Computed values

* Cd4SeTe3 (Pm), Ga substituting for Cd (site 2 of 4), 1 in 16: r2SCAN unit-cell parameter a 7.436 Å, b-axis lattice constant 4.577 Å, unit-cell edge length c 7.880 Å, mean dopant–neighbour distance over the 4 closest atoms 2.704 Å, lattice volume change on a per-atom basis -0.168 %
* barite-type KO4Cl: PBE unit-cell parameter a 9.041 Å, b-axis lattice constant 5.807 Å, unit-cell edge length c 7.428 Å, mass density 2.360 g/cm^3, average nearest-neighbor distance 1.706 Å, closest atom–atom distance 1.453 Å [observed: a = 8.768, b = 5.624, c = 7.204 Å (120 K, diffraction, on the paper's own axes), density 2.5298 g/cm³ (orthorhombic, 298 K)]
* In2GaN3 (P3m1): PBE unit-cell parameter a 3.461 Å, unit-cell edge length c 16.95 Å
* ordered Hf0.5Zr0.5O2 (P-4m2, No. 115), -1% biaxial strain in the (001) plane: PBEsol unit-cell parameter a 3.533 Å, unit-cell edge length c 5.188 Å
* BiSb3Te6 (Cm, No. 8): PBE+D3(BJ) unit-cell parameter a 20.12 Å, b-axis lattice constant 4.303 Å, unit-cell edge length c 7.456 Å, mass density 6.949 g/cm^3, average nearest-neighbor distance 3.034 Å, ∠(a, c) of the conventional cell 97.15 degrees
* Hf2Zr3Al (R32, No. 155), Nb substitutional on Hf (Nb_{Hf}), site fraction 1/8: PBEsol unit-cell parameter a 5.412 Å, unit-cell edge length c 14.80 Å, mean dopant–neighbour distance over the 12 closest atoms 3.084 Å, lattice volume change on a per-atom basis -0.909 %
* ordered Ge0.5Si0.5O2 (C2, No. 5): PBEsol unit-cell parameter a 12.45 Å, b-axis lattice constant 4.959 Å, unit-cell edge length c 8.864 Å, mass density 2.775 g/cm^3, average nearest-neighbor distance 1.680 Å, ∠(a, c) of the conventional cell 133.9 degrees
* c-Si, substitutional Al impurity (Al_{Si}), 6.25% Al doping: r2SCAN unit-cell parameter a 5.471 Å, mean dopant–neighbour distance over the 4 closest atoms 2.413 Å, lattice volume change on a per-atom basis 1.722 %
* wurtzite AlP (P63mc, No. 186): r2SCAN unit-cell parameter a 3.866 Å, unit-cell edge length c 6.353 Å
* BeGeAs2 (R3m): PBE unit-cell parameter a 3.868 Å, unit-cell edge length c 18.90 Å
* GaAl2N3 (Cm, No. 8), Ti substitutional on Ga (Ti_{Ga}) (site 2 of 2), site fraction 1/6: PBE unit-cell parameter a 11.55 Å, b-axis lattice constant 3.174 Å, unit-cell edge length c 7.505 Å, mean dopant–neighbour distance over the 4 closest atoms 2.002 Å, lattice volume change on a per-atom basis 0.764 %
* alpha-quartz-type BeF2, O substitutional on F (O_{F}), site fraction 1/18: r2SCAN unit-cell parameter a 4.686 Å, unit-cell edge length c 5.138 Å, mean dopant–neighbour distance over the 2 closest atoms 1.607 Å, lattice volume change on a per-atom basis 0.615 %
* VNbC2 (P-6m2, No. 187), S substitutional on C (S_{C}), site fraction 1/18: PBEsol unit-cell parameter a 2.948 Å, unit-cell edge length c 5.541 Å, mean dopant–neighbour distance over the 6 closest atoms 2.342 Å, lattice volume change on a per-atom basis 2.034 %
* TlAlPAs (R3m, No. 160), Sn substitutional on Tl (Sn_{Tl}) (next to 1 As and 3 P), site fraction 1/8: PBE unit-cell parameter a 4.179 Å, unit-cell edge length c 41.30 Å, mean dopant–neighbour distance over the 4 closest atoms 2.602 Å, lattice volume change on a per-atom basis 0.511 %
* ordered Ga0.5Al1.5O3 (R3, No. 146), Pb substitutional on Ga (Pb_{Ga}), site fraction 1/4: PBEsol unit-cell parameter a 4.901 Å, unit-cell edge length c 13.19 Å, mean dopant–neighbour distance over the 6 closest atoms 2.268 Å, lattice volume change on a per-atom basis 3.426 %
* beta-TaNO (P21/c): PBEsol unit-cell parameter a 4.959 Å, b-axis lattice constant 5.030 Å, unit-cell edge length c 5.178 Å, mass density 11.01 g/cm^3, average nearest-neighbor distance 2.024 Å, ∠(a, c) of the conventional cell 99.86 degrees [observed: a = 4.968, b = 5.037, c = 5.185 Å (powder, on the paper's own axes)]
* NaI3O8 (P-4, No. 81): PBE unit-cell parameter a 8.291 Å, unit-cell edge length c 6.005 Å, mass density 4.278 g/cm^3, average nearest-neighbor distance 1.899 Å, Na–neighbour distance averaged over the 4 closest atoms 2.425 Å
* ordered Si0.5Sn0.5 (Pmma, No. 51): PBEsol unit-cell parameter a 4.169 Å, b-axis lattice constant 4.248 Å, unit-cell edge length c 6.025 Å, mass density 4.570 g/cm^3, average nearest-neighbor distance 2.511 Å, minimum interatomic distance excluding H atoms 2.430 Å
* CaCdZn (Ima2), Au substituting for Cd, 12.5% Au: PBE unit-cell parameter a 4.746 Å, b-axis lattice constant 7.984 Å, unit-cell edge length c 7.556 Å, mean dopant–neighbour distance over the 10 closest atoms 3.091 Å, lattice volume change on a per-atom basis -1.111 %
* InAl2N3 (P3m1, No. 156), Pb substitutional on Al (Pb_{Al}) (site 2 of 4), 6.25% Pb doping: r2SCAN unit-cell parameter a 3.268 Å, unit-cell edge length c 16.07 Å, mean dopant–neighbour distance over the 4 closest atoms 2.203 Å, lattice volume change on a per-atom basis 2.760 %
* RbLaSn2O6 (P4/mmm, No. 123): PBE unit-cell parameter a 4.122 Å, unit-cell edge length c 8.282 Å, mass density 6.581 g/cm^3, average nearest-neighbor distance 2.222 Å, Rb–neighbour distance averaged over the 12 closest atoms 3.067 Å
* ZnO (F-43m, No. 216), Au substitutional on Zn (Au_{Zn}), site fraction 1/16: PBE unit-cell parameter a 4.656 Å, mean dopant–neighbour distance over the 4 closest atoms 2.281 Å, lattice volume change on a per-atom basis 1.791 %
* GaAl5Sb6 (Pm, No. 6), Mg substitutional on Al (Mg_{Al}) (site 2 of 5), site fraction 1/10: PBEsol unit-cell parameter a 7.543 Å, b-axis lattice constant 4.359 Å, unit-cell edge length c 10.77 Å, mean dopant–neighbour distance over the 4 closest atoms 2.755 Å, lattice volume change on a per-atom basis 0.954 %
* LiBeP (P4/nmm): PBE unit-cell parameter a 3.605 Å, unit-cell edge length c 5.994 Å, mass density 2.000 g/cm^3, average nearest-neighbor distance 2.344 Å, closest atom–atom distance 2.228 Å [observed: a = 3.617, c = 6.032 Å (anti-PbFCl type), density 1.98 g/cm³ (anti-PbFCl type)]